DFT results

compound, space group, system, theory, remark, result, experimental value
tungsten molybdenum sulfide (WMo2S6), -, "2D form, strained +3.6% along both in-plane axes", GGA-PBE, -, ionization potential 5.66 eV, -
tetragonal barium strontium zirconium oxide (BaSrZr2O6), P4/mmm, "P4/mmm chemical order, 33% hetero-pairs", WC, doubtful: it includes the strain energy of another functional's geometry, energy relative to the Fm-3m ordering -3.387 meV atom⁻¹, -
orthorhombic AlB2P3, Cmcm, -, DFT-LDA, -, calculated lowest direct bandgap 0.758 eV, -
cubic zinc telluride (ZnTe), F-43m, -, AM05, -, atomic volume 28.3 Å³/atom, volume 28.22 Å³/atom (diffraction)
SnSi3, P3m1, +3.6% uniaxial strain along [1-100], DFT-LDA, -, minimum optical phonon frequency ω_min at the Γ point (imaginary modes negative) 70.50 1/cm, -
tetragonal barium lead hafnium oxide (BaPbHf2O6), P4/mmm, -, PBE0, -, calculated lowest direct bandgap 5.577 eV, -
rhombohedral rubidium yttrium sulfide (RbYS2), R-3m, -, r2SCAN meta-GGA, -, minimum optical phonon frequency ω_min at the Γ point (imaginary modes negative) 78.07 1/cm, -
HfAl, P4/mmm, on the lattice of TiAl, PET-MAD-S 1.6 (machine-learned potential), -, bulk modulus B 172 GPa, -
orthorhombic Nb2CN, Imma, -, SevenNet-0 (machine-learned potential), -, E_form -0.76 eV per atom, -
tetragonal barium calcium tin oxide (BaCaSn2O6), P4/mmm, using the BaPbSn2O6 cell parameters, r2SCAN meta-GGA, -, electron effective mass 0.21 m_0, -
BaSrTi2O6, Fm-3m, -3% uniaxial strain along [001], GGA-PBE, -, strain energy E_s 9.891 meV atom⁻¹; uniaxial stress σ (positive in tension) -8.472 GPa, -
Cr2MoN3, P-62c, -, GGA-PBEsol, doubtful: it includes the strain energy of another functional's geometry, "E − E(P-62m order, 50% unlike pairs) 4.019 meV atom⁻¹", -
trigonal intermetallic InGa2Bi3, P3m1, "+1.6% (0001) biaxial strain, out-of-plane dimension fixed", GGA-PBEsol, -, density of states within about 0.2 eV of the Fermi energy 0.131 states/eV per atom; strain energy E_s 4.578 meV atom⁻¹; average in-plane stress (σ_xx + σ_yy)/2 (tensile > 0) 1.360 GPa, -
hexagonal intermetallic WPb2, P6222, under 1 GPa, GGA-PBE, -, relative change in volume ΔV/V_0 -1.086 %, -
orthorhombic scandium aluminum nitride (ScAlN2), Pna21, -2.25% biaxial strain parallel to (100), r2SCAN meta-GGA, -, calculated lowest direct bandgap 3.319 eV, -
Pd3Fe2PtO8, P-1, -, PBE+U, -, lattice parameter a 5.533 Å; cell length b 6.002 Å; unit-cell parameter c 6.088 Å, -
hexagonal B4N3P, P-6m2, -, SevenNet-l3i5+D3(BJ) (machine-learned potential), doubtful: it relaxed to a cell whose proportions differ from the given one's by over 8%, elastic modulus C11 1383 GPa; elastic modulus C12 1515 GPa; elastic modulus C13 62.33 GPa; elastic modulus C33 83.89 GPa; elastic modulus C44 6.21 GPa, -
cubic manganese cobalt aluminum silicide (MnCoAlSi), F-43m, -, vdW-DF-C09, without LO-TO splitting, maximum zone-center phonon frequency (no LO-TO splitting) 381 1/cm, -
tetragonal GeInSbSe4, I-4m2, using the GeBiSbSe4 cell parameters, DFT-LDA, -, average nearest-neighbour interatomic distance 2.796 Å; ⟨d⟩ from the In site to its 6 NNs 2.820 Å, -
rhombohedral BAlSb2, R3m, -, GGA-PBE, -, atomic volume 24.1 Å³/atom, -
orthorhombic intermetallic W4Mo3, Fmm2, uniaxial strain ε = -1% along [010], rSCAN, -, density of states within about 0.2 eV of the Fermi energy 0.466 states/eV per atom; strain energy E_s 2.027 meV atom⁻¹; uniaxial stress σ (positive in tension) -3.881 GPa, -
rhombohedral tantalum carbide (TaC), R3m, -, optB88-vdW, -, density of states within about 0.2 eV of the Fermi energy 0.357 states/eV per atom; average Fermi velocity 3.126 10⁵ m/s, -
monoclinic GeSi2, C2/m, uniaxial strain ε = +2.4% along [100], GGA-PBEsol, -, strain energy E_s 5.874 meV atom⁻¹; uniaxial stress σ (positive in tension) 3.738 GPa, -
β-V2H, C2/m, +3% biaxial strain parallel to (001), GGA-PBE, -, density of states within about 0.2 eV of the Fermi energy 0.716 states/eV per atom; average Fermi velocity 3.356 10⁵ m/s; strain energy E_s 13.77 meV atom⁻¹; average in-plane stress (σ_xx + σ_yy)/2 (tensile > 0) 7.983 GPa, -